{"compound": "Nb5Cr", "space_group": "Cmmm", "system": "(010) surface, 6.7 Å film", "method": "PET-OMAD-S (machine-learned potential)", "surface energy [J/m²]": 2.11}
{"compound": "Ti5P3", "space_group": "P63/mcm, no. 193", "system": "neutral Ti vacancy (5-fold site), 32-atom supercell", "method": "DFT (PBEsol)", "density of states within about 0.4 eV of the Fermi level [states/eV per atom]": 0.755}
{"compound": "Fr5CuO2Po", "space_group": "P4/mmm, no. 123", "system": "substitutional Cl impurity at the Po site, 1 of 4 replaced", "method": "DFT (r2SCAN)", "remark": "doubtful: the moment doesn't fit the electron count, so bands are partly filled on this k-mesh", "net spin moment of the cell [μB]": 0.751, "largest spin moment on one atom [μB]": 0.005}
{"compound": "germanium diselenide", "space_group": "I-42d, no. 122", "system": "substitutional Bi impurity at the Se site, 1 of 32 replaced", "method": "TASK", "net spin moment of the cell [μB]": 1, "largest spin moment on one atom [μB]": 0.351}
{"compound": "CuAlF6", "space_group": "R-3", "system": "(11-20) surface, 9.7 Å film", "method": "SOGGA", "remark": "doubtful: it includes the strain energy of another functional's geometry", "surface energy [J/m²]": 0.69}
{"compound": "BeCdPb2As4", "space_group": "I-42m, no. 121", "method": "hybrid DFT (HSE06)", "computed band gap [eV]": 0.00}
{"compound": "silicon monotelluride", "space_group": "Cmc21, no. 36", "system": "atomically thin sheet, 3-layer stack", "method": "HSE06+D3", "cleavage energy [J/m²]": 0.22}
{"compound": "FeCo2B", "space_group": "Pnma, no. 62", "system": "(010) face, 13.0 Å thin film", "method": "hybrid DFT (HSE06)", "net moment [μB per atom]": 1.54}
{"compound": "HfTi4N5", "space_group": "Immm, no. 71", "system": "(010) face, 4.3 Å thin film", "method": "PET-OMat-S (machine-learned potential)", "surface energy [J/m²]": 1.20}
{"compound": "RuCu3Al8", "space_group": "Pm-3m", "system": "Cd substituting for Al, 1 in 32", "method": "DFT (r2SCAN)", "lattice constant a [Å]": 5.792, "mean distance from the doped site to its 4 nearest neighbours [Å]": 2.603, "change in volume per atom [%]": 0.882}
{"compound": "TiW3", "space_group": "R-3m", "system": "(0001) surface, 5.5 Å film", "method": "DFT (r2SCAN)", "computed band gap [eV]": 0.00}
{"compound": "15R-ZnS", "space_group": "R3m", "system": "Bi substituting for Zn (site 4 of 5), 1 in 15", "method": "vdW-DF2", "remark": "doubtful: it includes the strain energy of another functional's geometry", "substitution energy [eV]": 3.14}
{"compound": "Mg2Ag2In", "space_group": "P4/mbm, no. 127", "method": "PET-OMat-S (machine-learned potential)", "bulk modulus [GPa]": 55}
{"compound": "PtAgBi2", "space_group": "P-3m1, no. 164", "method": "HSE12s", "density of states within about 0.4 eV of the Fermi level [states/eV per atom]": 0.310}
{"compound": "RhPd8", "space_group": "I4/mmm, no. 139", "method": "AM05", "density of states within about 0.4 eV of the Fermi level [states/eV per atom]": 1.820}
{"compound": "Hg5O4Br2", "space_group": "Ibam, no. 72", "experiment": "a = 6.185, b = 11.888, c = 11.746 Å (diffraction, on the paper's own axes)", "method": "DFT (r2SCAN)", "lattice constant a [Å]": 6.247, "lattice constant b [Å]": 12.06, "lattice constant c [Å]": 11.68}
{"compound": "In2CrTeO8", "space_group": "Cmmm", "method": "MACE-MPA-0 (machine-learned potential)", "bulk modulus [GPa]": 151}
{"compound": "Ba2InO3Br", "space_group": "P4/nmm, no. 129", "system": "(100) face, 8.5 Å thin film", "method": "N12-SX", "electron affinity [eV]": 2.93}
{"compound": "Fe4Pt4Ni", "space_group": "I4/mmm, no. 139", "system": "(100) face, 12.1 Å thin film", "method": "DFT (r2SCAN)", "work function [eV]": 4.70}
{"compound": "La2PdGe2", "space_group": "C2/m", "system": "neutral H interstitial, 30-atom cell, from the pure elements", "method": "DFT (PBEsol)", "defect formation energy [eV]": -0.81}
{"compound": "Zr2Ti2N3", "space_group": "C2/m, no. 12", "system": "(110) face, 9.0 Å thin film", "method": "DFT (r2SCAN)", "density of states within about 0.2 eV of the Fermi level [states/eV per atom]": 0.516}
{"compound": "Tl2ZnF4", "space_group": "I4/mmm", "method": "PET-MAD-S 1.6 (machine-learned potential)", "energy of formation [eV per atom]": -2.25}
{"compound": "tin selenide", "space_group": "I4/mmm, no. 139", "system": "(110) face, 6.0 Å thin film", "experiment": "SnSe (orthorhombic (GeS-type, Pnma)): ionisation energy 4.92 eV ((100) face, XPS secondary cut-off)", "method": "DFT (r2SCAN)", "ionization potential [eV]": 4.29}
{"compound": "InGaPSb", "space_group": "Cm", "method": "DFT (r2SCAN)", "lattice constant a [Å]": 14.07, "lattice constant b [Å]": 4.250, "lattice constant c [Å]": 12.06}
{"compound": "Rb2AgCoCl6", "space_group": "P-3m1, no. 164", "system": "(10-10) face, 11.8 Å thin film", "method": "hybrid DFT (HSE06)", "mean distance to the nearest neighbour [Å]": 2.521, "distance between the film's outermost nuclei [Å]": 9.823, "shortest distance between two atoms [Å]": 2.266}
{"compound": "NiAs-type nickel polonide", "system": "(10-10) face, 7.2 Å thin film", "method": "DFT (LDA)", "work function [eV]": 4.32}
{"compound": "In8PAs6Sb", "space_group": "Fmm2, no. 42", "system": "neutral antisite Sb on the As sublattice (site 2 of 2), 32-atom host supercell, chemical potentials taken from the elemental phases", "method": "DFT (PBEsol)", "defect formation energy [eV]": 0.39}
{"compound": "K2AgAuS2", "space_group": "C2/m", "method": "PET-MAD-S 1.6 (machine-learned potential)", "volume [Å³ per atom]": 27.0}
{"compound": "RbAuI4O12", "space_group": "C2", "system": "Sn substituting for I (site 1 of 2), 1 in 8", "method": "DFT (r2SCAN)", "remark": "doubtful: it includes the strain energy of another functional's geometry", "substitution energy [eV]": -1.06}
{"compound": "MgZn4Te5", "space_group": "I-4m2, no. 119", "method": "DFT (r2SCAN)", "lattice constant a [Å]": 4.362, "lattice constant c [Å]": 31.07}
{"compound": "SrCaAuAg", "space_group": "F-43m, no. 216", "method": "DFT (r2SCAN)", "bulk modulus [GPa]": 42}
{"compound": "MoCo6Al", "space_group": "P-6m2, no. 187", "method": "hybrid DFT (HSE06)", "density of states within about 0.4 eV of the Fermi level [states/eV per atom]": 0.345, "spin polarisation near the Fermi level [%]": 15.95, "largest spin moment on one atom [μB]": 1.747}